The point defect Ga_{B} in CaB2SiO6 (R-3) (12.5% Ga-doped) was studied in PBEsol, where its calculated maximum bandgap in the neighbourhood of the Fermi energy equals 5.075 eV and its calculated electronic gap between occupied and empty levels equals 5.075 eV. Within PBEsol, the neutral point defect v_{La} in LaSeCl (Pnma) (24-site supercell) is found to have a calculated maximum bandgap in the neighbourhood of the Fermi energy of 0.883 eV and a calculated electronic gap between occupied and empty levels of 0.097 eV. The neutral point defect Sr_{i} in K2SrZn2S4 (potassium strontium zinc sulfide) (C2/m) (27-site supercell) was studied in DD-RSH-CAM, where its calculated maximum bandgap in the neighbourhood of the Fermi energy equals 2.827 eV and its calculated electronic gap between occupied and empty levels equals 2.827 eV. Within HSE06, intermetallic LiSrBi (P4/nmm) is found to have a calculated maximum bandgap in the neighbourhood of the Fermi energy of 1.200 eV and a calculated electronic gap between occupied and empty levels of 1.200 eV. Within RS-DDH, Te substituting for Se (site 7 of 7) in Sn3GeSSe7 (P3m1) (1 in 28) is found to have a calculated maximum bandgap in the neighbourhood of the Fermi energy of 0.520 eV and a calculated electronic gap between occupied and empty levels of 0.520 eV. ordered In0.25Al0.75As0.5Sb0.5 (Cm) was studied in evGW@r2SCAN, where its calculated maximum bandgap in the neighbourhood of the Fermi energy equals 1.282 eV and its calculated electronic gap between occupied and empty levels equals 1.282 eV. Within r²SCAN, the point defect Fe_{Mn} (8-fold site) in La3Mn2Sb3O14 (R-3m) (1 out of 4) (remark: doubtful: the run may have ended in a false, metastable or unconverged electronic or spin state) is found to have a calculated maximum bandgap in the neighbourhood of the Fermi energy of 0.781 eV and a calculated electronic gap between occupied and empty levels of 0.000 eV. Within M08-HX, magnesium tetraboride (MgB4) (Pnma) is found to have a calculated maximum bandgap in the neighbourhood of the Fermi energy of 2.366 eV and a calculated electronic gap between occupied and empty levels of 2.366 eV. Within HSE12s, Mg substituting for Hf in monoclinic HfO2 (P21/c) (25% Mg) is found to have a calculated maximum bandgap in the neighbourhood of the Fermi energy of 2.785 eV, a calculated electronic gap between occupied and empty levels of 1.908 eV, a total magnetic moment per cell of 2 μB and a highest spin moment of any atom of 0.833 μB. In the lab, undoped HfO2 (monoclinic, P21/c) shows a band gap of 5.7 eV. A sheet of MnPt2Se6 was studied in r2SCAN+rVV10, where its calculated maximum bandgap in the neighbourhood of the Fermi energy equals 0.806 eV and its calculated electronic gap between occupied and empty levels equals 0.806 eV. Within B3LYP, Sn3S2Se4 (P-3m1) is found to have a calculated maximum bandgap in the neighbourhood of the Fermi energy of 1.656 eV and a calculated electronic gap between occupied and empty levels of 1.656 eV. Within HSE06, the point defect S_{Cl} in CsClF2 (R-3m) (1 out of 8) (remark: doubtful: it relaxed to a cell whose proportions differ from the given one's by over 8%) is found to have a calculated maximum bandgap in the neighbourhood of the Fermi energy of 2.938 eV, a calculated electronic gap between occupied and empty levels of 0.000 eV, a total magnetic moment per cell of 1 μB and a highest spin moment of any atom of 0.402 μB. Within HISS, the point defect Ga_{Ni} in trirutile-type nickel tantalate (1 out of 4) is found to have a calculated maximum bandgap in the neighbourhood of the Fermi energy of 4.252 eV, a calculated electronic gap between occupied and empty levels of 0.000 eV, a total magnetic moment per cell of 5 μB and a highest spin moment of any atom of 1.770 μB. The point defect Cl_{O} (site 6 of 6) in Ca2LaNbO6 (calcium lanthanum niobium oxide) (Pc) (1 out of 24) was studied in PBEsol, where its calculated maximum bandgap in the neighbourhood of the Fermi energy equals 3.491 eV and its calculated electronic gap between occupied and empty levels equals 0.000 eV. Ge substituting for Al in Rb2NaAlH6 (Fm-3m) (1 in 4) was studied in r2SCAN+rVV10, where its calculated maximum bandgap in the neighbourhood of the Fermi energy equals 1.824 eV and its calculated electronic gap between occupied and empty levels equals 0.000 eV. The point defect C_{N} (next to 2 Al, 1 Ga and 1 In) in ordered In0.2Ga0.2Al0.6N (Cm) (1 out of 15) was studied in HISS, where its calculated maximum bandgap in the neighbourhood of the Fermi energy equals 1.994 eV, its total magnetic moment per cell equals 1 μB and its highest spin moment of any atom equals 0.429 μB. The point defect Cd_{Nb} in fergusonite yttrium orthoniobate (C2/c) (1 out of 4) was studied in HSE06, where its calculated maximum bandgap in the neighbourhood of the Fermi energy equals 2.516 eV, its calculated electronic gap between occupied and empty levels equals 1.109 eV, its total magnetic moment per cell equals 3 μB and its highest spin moment of any atom equals 0.540 μB. Measurements on undoped YNbO4 (monoclinic fergusonite, C2/c) find a band gap of 4.55 eV (powder, UV-vis diffuse reflectance). Within LDA, beryllium dibromide (BeBr2) (Ibam) is found to have a calculated maximum bandgap in the neighbourhood of the Fermi energy of 4.937 eV and a calculated electronic gap between occupied and empty levels of 4.937 eV. Within r2SCAN+SOC, HgIn2PbCl4 (mercury indium lead chloride) (C2/m) is found to have a calculated maximum bandgap in the neighbourhood of the Fermi energy of 1.187 eV and a calculated electronic gap between occupied and empty levels of 1.187 eV. Mg3Zn4O7 (magnesium zinc oxide) (R3) was studied in LDA, where its calculated maximum bandgap in the neighbourhood of the Fermi energy equals 1.744 eV and its calculated electronic gap between occupied and empty levels equals 1.744 eV. The neutral point defect v_{Mg} (site 2 of 2) in MgBeSe2 (magnesium beryllium selenide) (Cm) (48-site supercell) was studied in r2SCANh, where its calculated maximum bandgap in the neighbourhood of the Fermi energy equals 2.682 eV, its total magnetic moment per cell equals 2 μB and its highest spin moment of any atom equals 0.410 μB. Within HSE06, the point defect O_{F} in PrSF (P4/nmm) (25% O-doped) is found to have a calculated maximum bandgap in the neighbourhood of the Fermi energy of 1.740 eV and a calculated electronic gap between occupied and empty levels of 0.000 eV. In the lab, undoped PrSF (tetragonal, PbFCl type, P4/nmm) shows an optical gap of 2.6 eV (diffuse reflectance). MgZn2O3 (magnesium zinc oxide) (P-3m1) was studied in HSE06, where its calculated maximum bandgap in the neighbourhood of the Fermi energy equals 3.431 eV and its calculated electronic gap between occupied and empty levels equals 3.431 eV. When MgZn2O3 (alloy, P63mc) is measured, the band gap is 3.99 eV (film, optical transmission). β-lutetium disilicate was studied in HSE06, where its calculated maximum bandgap in the neighbourhood of the Fermi energy equals 6.507 eV and its calculated electronic gap between occupied and empty levels equals 6.507 eV. When it is measured, the optical gap is 7.15 eV (10 K, exciton peak in synchrotron VUV luminescence excitation). Within M05, La2MoO6 (I41/acd) is found to have a calculated maximum bandgap in the neighbourhood of the Fermi energy of 4.979 eV and a calculated electronic gap between occupied and empty levels of 4.979 eV. Measurements on it find an optical gap of 3.65 eV (at an unstated temperature, by reflection spectroscopy, on a powder). Within HSE06, the point defect C_{Zn} in LiNbO3-type zinc metatitanate (R3c) (1 out of 8) is found to have a calculated maximum bandgap in the neighbourhood of the Fermi energy of 3.163 eV, a calculated electronic gap between occupied and empty levels of 0.000 eV, a total magnetic moment per cell of 2 μB and a highest spin moment of any atom of 0.539 μB. As measured, undoped ZnTiO3 (R-3) has a band gap of 3.1 eV. The point defect Te_{S} (site 6 of 7) in Ag4CdGe2S7 (Cc) (1 out of 14) was studied in GW (G0W0@r2SCAN), where its calculated maximum bandgap in the neighbourhood of the Fermi energy equals 1.762 eV and its calculated electronic gap between occupied and empty levels equals 1.762 eV. Within r2SCAN+rVV10, Ta substituting for Sn (site 2 of 2) in Ba4Sn3O10 (I4/mmm) (1 in 6) is found to have a calculated maximum bandgap in the neighbourhood of the Fermi energy of 2.126 eV and a calculated electronic gap between occupied and empty levels of 0.000 eV. Within SCAN+rVV10, the point defect S_{O} (site 1 of 2) in CaCu2O4 (calcium copper oxide) (Pmna) (12.5% S-doped) is found to have a calculated maximum bandgap in the neighbourhood of the Fermi energy of 1.032 eV and a calculated electronic gap between occupied and empty levels of 1.032 eV. The point defect Nb_{Hf} in ordered Hf0.75Ti0.25S2 (R-3m) (1 out of 12) was studied in HSE06+D3(BJ), where its calculated maximum bandgap in the neighbourhood of the Fermi energy equals 0.844 eV and its calculated electronic gap between occupied and empty levels equals 0.000 eV. Within DD-RSH-CAM, the neutral point defect v_{Se} (site 2 of 4) in ordered Cd0.5Zn0.5S0.5Se0.5 (Pm) (32-site supercell) is found to have a calculated maximum bandgap in the neighbourhood of the Fermi energy of 2.502 eV and a calculated electronic gap between occupied and empty levels of 2.502 eV. In experiments on Cd0.5Zn0.5S0.5Se0.5 (wurtzite, P63mc), the band gap is 2.45 eV (film, 300 K, optical transmission). The point defect Mn_{Ga} in hexagonal YGaO3 (P63cm) (1 out of 6) was studied in DD-r2SCANH, where its calculated maximum bandgap in the neighbourhood of the Fermi energy equals 4.707 eV, its calculated electronic gap between occupied and empty levels equals 4.707 eV, its total magnetic moment per cell equals 4 μB and its highest spin moment of any atom equals 3.486 μB.